tetragonal Cu2Al3SbTe4 (I-4m2, tetragonal) / HSE06 hybrid DFT / calculated VBM–CBM gap: 1.5 eV
trigonal Mg3Sb2 (magnesium antimonide) (P-3m1, trigonal) / r2SCAN meta-GGA / atomic volume: 26 Å³/atom [lab value: volume = 26.18 Å³/atom (diffraction)]
tetragonal MnFeB (manganese iron boride) (P4/mbm, tetragonal), nonmagnetic calculation / r2SCAN meta-GGA / bulk elastic modulus: 344 GPa
tetragonal CsCuBr3 (cesium copper bromide) (I4/mcm, tetragonal) / HSEsol / formation energy: -1.0 eV/atom
cubic Cs2HgTe (cesium mercury telluride) (Fm-3m, cubic) / r2SCAN meta-GGA / atomic volume: 46 Å³/atom
monoclinic LiSbO3 (C2/m, monoclinic) / DFT (PBE) / formation energy: -1.7 eV/atom
monoclinic NaTcO(PO4) (C2/c, monoclinic) / r2SCAN meta-GGA / atomic volume: 12 Å³/atom
rhombohedral NaAuF2 (sodium gold fluoride) (R-3m, rhombohedral) / r2SCAN meta-GGA / r2SCAN-calculated ε_inf: 3.85
SrHgO2 (R-3m), start: r²SCAN / G₀W₀@r2SCAN / G0W0-corrected r2SCAN minimum direct band gap: 4.88 eV / smallest vertical gap minus band gap by single-shot GW on r2SCAN orbitals: 0.25 eV
HfZr2NbAl3 (P-6m2) / r2SCAN meta-GGA / crystallographic density Dx: 6.78 g/cm^3 / cohesive energy of the solid: 5.41 eV/atom / N(EF): 0.63 per eV per atom
hexagonal CeOF2 (P6_3/mmc, hexagonal) / r2SCAN meta-GGA / crystallographic density Dx: 6.70 g/cm^3 / energy relative to competing phases: 16 meV per atom / cohesive energy of the solid: 6.02 eV/atom
rhombohedral MgGaSbTe (R3m, rhombohedral) / HSE06 hybrid DFT / calculated min. direct gap: 1.09 eV